Computed values

With DFT (LDA), we obtain for NbHfC2 in R-3m a DOS within ~0.2 eV of EF of 0.320 states/eV per atom and a mean magnitude of the group velocity on the Fermi surface of 6.310 10⁵ m/s. With MACE-MPA-0 (machine-learned potential), we obtain for NbMoN2 in P-6m2 (at a pressure of 10 GPa) a volume of 10 Å3/atom. Calculations on a sheet of TaRe2S5Se (+1.2% uniaxial strain in its plane, at right angles to a shortest lattice vector) with DFT-r2SCAN (remark: doubtful: the average over energy may be far from the value at the Fermi level itself, and can even change the other way) yield a DOS within ~0.2 eV of EF of 0.344 states/eV per atom. With DFT-PBEsol, we obtain for YH2 in Fm-3m (in the unit cell of LaH2) a computed VBM–CBM gap of 0.0 eV. Calculations on a sheet of SnSe2 (+2.4% biaxial strain in its plane) with DFT (LDA) yield a strain energy per atom of 11.15 meV atom⁻¹ and an average in-plane stress σ2D (+ tensile, − compressive) of 1.815 N/m. Calculations on LaLuS3 in P21/m with MACE-MPA-0+D3(BJ) (machine-learned potential) yield a lowest zone-center optical phonon frequency (negative if imaginary) of 55.15 cm-1. With PET-OMat-S (machine-learned potential), we obtain for Cr3CoAs4 in P2/m a Voigt–Reuss–Hill shear modulus of 46.34 GPa and an E_VRH of 119.5 GPa. With DFT-PBE, we obtain for monoclinic GaAlO3 (+1.2% isotropic strain within the (010) plane) a volume of 10 Å3/atom. With DFT-PBE, we obtain for HfWO5 in Pm (uniaxial strain ε = +2.25% along [100]) a d_max from Hf to its first coordination shell of 2.225 Å and an average Poisson strain of -0.615 %. Calculations on Rb2PtSi2 in P-3m1 with DFT-r2SCAN yield a formation energy of -0.1 eV per atom. With SevenNet-0 (machine-learned potential), we obtain for Ba4ZrSn3O12 in Im-3m a formation energy of -2.5 eV per atom. With r2SCAN+D3(BJ)-ATM, we obtain for orthorhombic MgSiN2 in Pna21 (+2.4% isotropic strain within the (010) plane) a computed Eg (direct) of 4.782 eV. When MgSiN2 (Pna21) is measured, the smallest direct gap is 6.35 eV (film, optical transmittance). With DFT-HSE06, we obtain for MnVO3 in R-3 a net magnetic moment μ of 0.8 μB/atom. Calculations on ordered Hf0.5Zr0.5O2 in P-4m2 (at a pressure of 5 GPa) with DFT-PBEsol yield a volume of 11 Å3/atom. Calculations on Ta2W2CN3 in Cm with DFT-PBEsol yield a volume of 12 Å3/atom. With PET-MAD-S 1.6+D3(BJ) (machine-learned potential), we obtain for AlBNSb in P-6m2 a volume of 17 Å3/atom. With DFT (LDA), we obtain for a freestanding sheet of MoSe2 an electron affinity (EA) of 3.9 eV. Calculations on CaPbSn2O6 in Pmm2 with B3LYP yield a computed VBM–CBM gap of 3.0 eV. With HSE06@PBE, we obtain for AlBN2 in Amm2 a computed VBM–CBM gap of 4.4 eV. With PET-OMAD-S (machine-learned potential), we obtain for Ca6Bi3Br2Cl in P31m (remark: without LO-TO splitting) a highest phonon wavenumber at q = 0 (without LO–TO splitting) of 214 cm-1. Calculations on SiCO4 in P21 (+1.6% biaxial strain in the (010) plane) with DFT-PBEsol yield a strain energy per atom of 2.756 meV atom⁻¹ and a half-trace of the in-plane stress tensor (compression negative) of 2.514 GPa. With DFT-r2SCAN, we obtain for CdFeO2 in P4/mmm a net magnetic moment μ of 0.9 μB/atom. Calculations on a freestanding sheet of Bi2S3 (uniaxial ε = +3% along the shortest lattice translation) with PBE+D3 yield an electron affinity (EA) of 5.5 eV. Calculations on a sheet of W2MoS6 (+1.2% uniaxial strain along a shortest lattice vector) with HSE03 yield a VBM depth below vacuum of 6.1 eV.